crystal, space group, system, method, remark, highest Γ-point phonon frequency [1/cm], experimental value
Nb6CN2, P-3m1, -, MACE-MPA-0 (machine-learned potential), without LO-TO splitting, 593, -
Al3Ir, P6_3/mmc, -, PET-OMAD-S (machine-learned potential), without LO-TO splitting, 416, -
InGaNAs, P3m1, -, PET-OMAD-S+D3(BJ) (machine-learned potential), without LO-TO splitting, 614, -
PrVO2S, P4/mmm, -, PET-OMat-S (machine-learned potential), without LO-TO splitting, 491, -
K2HgTiTe4, I-42m, under biaxial strain of -1.5% in the (001) plane, MACE-MPA-0+D3(BJ) (machine-learned potential), without LO-TO splitting, 251, -
GeGa2Te4, I-4m2, -, SevenNet-l3i5 (machine-learned potential), without LO-TO splitting, 136, -
hcp iron, -, -, EAM (force field), without LO-TO splitting, 251, -
ordered PtSi0.5Ge0.5, Pmc2_1, -, SevenNet-0 (machine-learned potential), without LO-TO splitting, 366, -
W2MoSi6, C222, "+2.4% equibiaxial strain in (100), other strain components zero", PET-OMat-S (machine-learned potential), without LO-TO splitting, 379, -
BiAsSe2Te, R3m, -, PET-MAD-S 1.6+D3(BJ) (machine-learned potential), without LO-TO splitting, 213, -
beta-lead dioxide, -, -3% uniaxial strain parallel to [001], SevenNet-l3i5 (machine-learned potential), without LO-TO splitting, 562, unstrained PbO2 (P42/mnm): highest zone-centre phonon 653 cm⁻¹ (Raman)
CuO (cupric oxide), P4_2/mmc, cell parameters taken from AgO, GGA-PBEsol, without LO-TO splitting, 343, "unstrained CuO (monoclinic (tenorite), C2/c): highest zone-centre phonon 625 cm⁻¹ (powder, 300 K, Raman spectroscopy)"